Calculated properties

We ran r²SCAN0+SOC on tetragonal ordered Cs0.5Rb0.5HBr2 (I422) and found that its volume is 32.8 Å^3/atom.
We ran vdW-DF3-opt2 on cubic Cl6 Ir1 Na1 Rb2 (Fm-3m) and found that its volume is 25.5 Å^3/atom.
We ran rVV10 on rhombohedral C1 Nb2 Se2 (R-3m) and found that its volume is 18.0 Å^3/atom.
We ran HSE12s on rhombohedral ordered Sn0.25Ge0.75S0.5Se0.5 (R3m) (under 1.5 GPa pressure) and found that its volume is 22.4 Å^3/atom.
When unstrained GaN (P63mc) is measured, the volume is 11.52 Å³/atom (diffraction). When zinc-blende GaN (F-43m) (+3% biaxial strain in the (110) plane) is calculated with PBEsol, the volume is 11.9 Å^3/atom.
We ran PBEsol on hexagonal Al2 Si1 Ti3 Zr3 (P-62m) and found that its volume is 18.2 Å^3/atom.
We ran PBEsol on FrRbK2OBr2 (I4mm) and found that its volume is 34.4 Å^3/atom.
As measured, TlInTe2 (I4/mcm) at ambient pressure has a volume of 32.38 Å³/atom (diffraction). We ran WC on tetragonal TlInTe2 (I4/mcm) (under 1.5 GPa pressure) and found that its volume is 29.8 Å^3/atom.
When tetragonal O6 Sc1 Ta1 Zr1 (P42nm) (under biaxial strain of -1.2% in the (001) plane) is calculated with PBEsol, the volume is 11.9 Å^3/atom.
When NbAl3 (P4/mmm) is calculated with HISS, the volume is 16.5 Å^3/atom.
When rhombohedral ordered In0.6Al0.4As (R3m) (under 3 GPa pressure) is calculated with HSE06, the volume is 25.1 Å^3/atom.
We ran r²SCAN on trigonal Bi1 K3 Nb2 O9 (P-3m1) and found that its volume is 13.3 Å^3/atom.
We ran PBEsol on orthorhombic S1 Sc2 Se2 (Immm) (under 1 GPa pressure) and found that its volume is 21.8 Å^3/atom.
When trigonal Ba1 Na2 O2 (P-3m1) is calculated with HSE06, the volume is 16.8 Å^3/atom.
We ran HSE06+D3 on trigonal As1 F2 O6 P1 Ti1 (P3m1) and found that its volume is 13.6 Å^3/atom.
When tetragonal Ga1 Ir2 Si1 Sr2 (P4mm) is calculated with LDA, the volume is 21.5 Å^3/atom.
When unstrained PtS2 (P-3m1) is measured, the volume is 18.26 Å³/atom (diffraction). When 1T-PtS2 (P-3m1) (under biaxial strain of +3% in the (10-10) plane) is calculated with SevenNet-l3i5+D3(BJ) (machine-learned potential), the volume is 18.4 Å^3/atom.
As measured, B1 Co2 (I4/mcm) has a volume of 8.85 Å³/atom (diffraction). When tetragonal B1 Co2 (I4/mcm) is calculated with SevenNet-0 (machine-learned potential), the volume is 8.7 Å^3/atom.
We ran PET-OMat-S (machine-learned potential) on tetragonal Au3 Hf2 Mg1 (P4/mmm) and found that its volume is 19.1 Å^3/atom.
Measurements on Ge2 Mo1 (Pnma) find a volume of 15.65 Å³/atom (diffraction). When hexagonal Ge2 Mo1 (P6222) is calculated with r²SCAN, the volume is 15.0 Å^3/atom.
Measurements on Ag2 La1 Si2 (I4/mmm) find a volume of 19.63 Å³/atom (diffraction). We ran r²SCAN+rVV10 on orthorhombic Ag2 La1 Si2 (Fmmm) and found that its volume is 19.5 Å^3/atom.
When Y3AsBi2 (P-3m1) is calculated with LDA, the volume is 27.0 Å^3/atom.
When hexagonal Mo1 Ni1 Ru2 (P-6m2) (under 6 GPa pressure) is calculated with SevenNet-l3i5 (machine-learned potential), the volume is 13.4 Å^3/atom.
When tetragonal Cu1 Mg4 Si1 (I422) is calculated with N12, the volume is 17.7 Å^3/atom.